According to SCAN, monoclinic NaAgH2F4 (C2/m) (remark: doubtful: it includes the strain energy of another functional's geometry) has a formation energy per atom of -1.86 eV atom⁻¹.

According to DFT-PBEsol, trigonal Ni2Ga3(0001) (P-3m1) (film 9.8 angstroms in thickness) (remark: doubtful: it includes the strain energy of another functional's geometry) has a surface energy γ of 1.60 J m⁻².

At the revPBE level, trigonal La2Pd4CdPb(10-10) (P-3m1) (film 8.1 angstroms in thickness) shows a near-Fermi-level density of states (DOS, window half-width ≈ 0.2 eV) of 0.668 states/eV per atom.

At the DFT-PBEsol level, Ga substituting for Ni (next to 6 Cu and 6 Ni) in CoNi2Cu3 (P3m1) (25% Ga) shows a length of lattice vector a of 2.515 Å, a length of lattice vector c of 12.29 Å, an average distance from the dopant site to its 12 nearest neighbors of 2.573 Å and a volume change per atom of 3.766 %.

According to SevenNet-l3i5 (machine-learned potential), hexagonal YCo4B (P6/mmm) has a V/N of 12.4 Å³/atom. In the lab, it shows a volume of 12.54 Å³/atom (diffraction).

At the DFT-PBEsol level, the (100) surface of Sc5AlN6 (C2/m) (19.9 Å film) shows a calculated energy gap of 0.00 eV.

At the DFT-PBE level, a sheet of NbSn2Se6 (C2/m) (2 layers) shows a near-Fermi-level density of states (DOS, window half-width ≈ 0.2 eV) of 0.219 states/eV per atom.

According to DFT-PBE, a Hf_Ta⁰ center in trigonal HfTaCr4N6 (P3m1) (supercell size: 48 atoms) (remark: not the ground state) has a mean outward displacement of first-shell atoms from the defect site of 0.027 Å and a maximum host-atom displacement of 0.029 Å.

According to PET-OMat-S (machine-learned potential), orthorhombic Ti2VC3(001) (Immm) (film 9.0 angstroms in thickness) has a surface energy γ of 3.19 J m⁻².

According to DFT-PBE, trigonal Pb3S2Se (P-3m1) has a V/N of 28.5 Å³/atom.

According to DFT (r2SCAN), a C_N center (next to 1 Al and 3 In) in monoclinic In3AlN4 (Pm) (substituted fraction x = 1/16) has a net spin magnetic moment per cell of 1 Bohr magnetons and a largest atomic spin magnetic moment of 0.290 Bohr magnetons.

According to DFT-PBEsol, pyrite-type palladium diselenide(010) (film 12.5 angstroms in thickness) has a surface energy γ of 0.36 J m⁻².

At the DFT (LDA) level, a V_O⁰ center (site 3 of 4) in orthorhombic BaSrRu2O6 (Amm2) (30-atom supercell, elemental reference states) (remark: doubtful: it includes the strain energy of another functional's geometry) shows a formation energy E_f of 4.27 eV.

According to PET-OMat-S (machine-learned potential), monoclinic Ti4Ni4SnGeSi2 (Pm) has a G_VRH of 66.79 GPa, a Hill-averaged Young's modulus of 174.6 GPa, a highest zone-center phonon frequency of the computed cell of 394.7 cm^-1 and a ΔH_mix relative to Ti2Ni2GeSi (Pmn21) and Ti2Ni2SnSi (Pmn21) of 10.98 meV atom⁻¹.

According to DFT (LDA), a v_Si⁰ center (site 3 of 7) in monoclinic VW4Ge3Si7 (Cm) (supercell size: 30 atoms) has a near-Fermi-level density of states (DOS, window half-width ≈ 0.4 eV) of 0.390 states/eV per atom.

According to DFT-PBE, trigonal Ge5Si7 (P3m1) has a length of lattice vector a of 3.942 Å and a length of lattice vector c of 19.31 Å.